Simulation summary

MgWO4 in Cmcm, No. 63
functional: r2SCAN+U
atomic volume: 13 A^3/atom
experimental value: MgWO4 (P2/c): volume = 10.98 Å³/atom (diffraction)

La2Mg3Si3O12 in I41/acd, No. 142
functional: HSE06 hybrid DFT
calculated minimum direct band gap: 5.47 eV

Ba7AgCu8Si16O48 in P1
functional: HSE06 hybrid DFT
atomic volume: 14 A^3/atom

ordered Cd0.8Zn0.2O(310) slab in I4/m, No. 87
functional: r2SCAN+rVV10
surface formation energy: 0.9 J/m^2

LaNb3O6 in P-62m
functional: r2SCAN meta-GGA
atomic volume: 14 A^3/atom

GaTeCl in Pnnm, No. 58
functional: r2SCAN meta-GGA
G: 12 GPa
Young's modulus: 28 GPa

CuSc7S6 in R-3
functional: r2SCAN meta-GGA
B0: 98 GPa

Ni17Rh2O20 in P-1, No. 2
functional: r2SCAN meta-GGA
density: 6.95 g cm⁻³
energy relative to the most stable decomposition products: 35 meV/atom
cohesive energy (E_coh): 4.86 eV/atom

K15MgSc2In13SnO32 in Cm
functional: r2SCAN meta-GGA
density: 5.07 g cm⁻³
cohesive energy (E_coh): 4.27 eV/atom

GaRe3N6 in P6322, No. 182
functional: HSE06 hybrid DFT
calculated bandgap: 1.0 eV

ordered Hf0.5Zr0.5Se2 in C2/c, No. 15
functional: HSE06 hybrid DFT
calculated bandgap: 1.0 eV

delafossite AuAlO2 in R-3m, No. 166
functional: G0W0@r2SCAN (with r2SCAN's spin-orbit coupling added)
calculated min. direct gap (G0W0, incl. SOC): 2.49 eV
calculated direct QP gap minus fundamental QP gap (G_0W_0, SOC included): 0.79 eV

MnSc8In22TcS48 in R3, No. 146
functional: r2SCAN meta-GGA
remark: the magnetic order is undecided
magnetic moment: 0.0 Bohr magnetons per atom

LaSi in Cmcm
functional: r2SCAN+rVV10
atomic volume: 26 A^3/atom
experimental value: LaSi (Pnma): volume = 25.16 Å³/atom (diffraction)

MgAuAl in F-43m, No. 216
functional: r2SCAN meta-GGA
density: 6.95 g cm⁻³
cohesive energy (E_coh): 3.36 eV/atom
D(EF): 0.384 per eV per atom

Li3AgIn4S8 in P-4, No. 81
functional: derived from HSE06, and from the study of doping limits (r2SCAN, against HSE06's band edges)
Fermi energy range ΔEF between the two doping limits: 1.72 eV

ZrMnGe in Pnma, (101) surface
functional: r2SCAN meta-GGA
electron work function: 3.6 eV

Ti3Mo2Ru2(10-10) slab in R-3m, No. 166
functional: r2SCAN meta-GGA
surface formation energy: 2.9 J/m^2

CsLa3In2Se6 in P-1, No. 2
functional: r2SCAN meta-GGA
G: 11 GPa
Young's modulus: 28 GPa

ordered In0.75Ga0.25Sb in P-43m, No. 215
functional: r2SCAN+rVV10
ΔEf: -0.2 eV/atom

Rb4Nb9O16 in Fmm2, No. 42
functional: r2SCAN meta-GGA
atomic volume: 14 A^3/atom

Mn2Rh3Bi in P-3m1, No. 164
functional: r2SCAN meta-GGA
G: 66 GPa
Young's modulus: 175 GPa

Cs2Cu2MgI3Br3 in P21/m, No. 11
functional: r2SCAN+rVV10
G: 7 GPa
Young's modulus: 18 GPa

LiRh4In3Ga2 in Cmmm, No. 65
functional: r2SCAN meta-GGA
B0: 139 GPa